| compound | space group | method | atomic volume [Å³ per atom] | observed |
|---|---|---|---|---|
| GeO₆Se₂ | Pa3̄ | r2SCAN+D4 | 13 | - |
| L12 AlZr₃ | - | PBEsol | 20 | volume 21.18 Å³/atom (diffraction) |
| BSnY₃ | Pm3̄m | r2SCAN+rVV10 | 25 | - |
| AlLaRhSi | Cmcm | r2SCAN | 20 | - |
| K3BAs2 | C2/c | r2SCAN+rVV10 | 30 | - |
| C₇O₂₁Pb₆Sn | R3 | r2SCAN | 13 | - |
| BiLaNb₂O₈ | P2 | r2SCAN | 14 | - |
| Pt2In3Ga | P42/mcm | r2SCAN+rVV10 | 20 | - |
| BIr₃Os | P3m1 | r2SCAN | 13 | - |
| AsCl₂Si | C2/m | r2SCAN+D4 | 26 | - |
| CdCeO₈P₂ | I4̄m2 | r2SCAN+rVV10 | 12 | - |
| FO₃TiY | C2/m | r2SCAN | 14 | - |